1. Ag₂AlGaSe₂Te₂ in C2, No. 5: PET-MAD-S 1.6 (machine-learned potential) bulk modulus K 47 GPa
2. bixbyite indium oxide in Ia-3, No. 206, (111) biaxial strain, ε = +1.5%: r²SCAN strain energy 4.577 meV atom⁻¹, average in-plane normal stress (+ tensile, − compressive) 3.679 GPa
3. CsCl-type cadmium oxide: vdW-DF3-opt2 V/N 12 Å^3/atom; vs experiment: CdO (Fm-3m): volume = 12.94 Å³/atom (diffraction)
4. scheelite-type CaMoO4 in I41/a: LAK (remark: doubtful: it includes the strain energy of another functional's geometry) enthalpy of formation -2.9 eV atom⁻¹; vs experiment: formation enthalpy = -1546.8 kJ/mol (298 K)